First-principles data

Experiment gives unstrained AgGaSe2 (I-42d) a volume of 24.42 Å³/atom (diffraction). We ran LAK on AgGaSe2 (P-4m2) (+0.8% uniaxial strain along [110]) and found that its volume is 26 Å³/atom.